First-principles data

| Compound | Space group | measured | Functional | Atomic volume [Å^3/atom] |
|---|---|---|---|---|
| orthorhombic ZnCd3STeSe2 | Amm2 | - | Stillinger-Weber (force field) | 27 |
| monoclinic Ir-Zn compound Ir3Zn7 | C2/m | - | GGA-PBEsol | 13 |
| monoclinic strontium calcium copper oxide (Sr2CaCu3O6) | C2/m | - | r2SCAN meta-GGA | 13 |
| monoclinic Hg4Zn4SeSTe6 | Cm | - | PET-OMAD-S (machine-learned potential) | 29 |
| monoclinic barium strontium silver oxide (BaSr2Ag3O6) | C2/m | - | HSE06 hybrid DFT | 16 |
| monoclinic Cu4Ag2AsPS8 | Pm | - | PET-OMat-S (machine-learned potential) | 19 |
| rhombohedral zinc copper nickel selenide (ZnCu4NiSe8) | R3m | - | r2SCAN meta-GGA | 19 |
| CsCl-type IrYb | - | volume = 18.73 Å³/atom (diffraction) | GGA-PBEsol | 18 |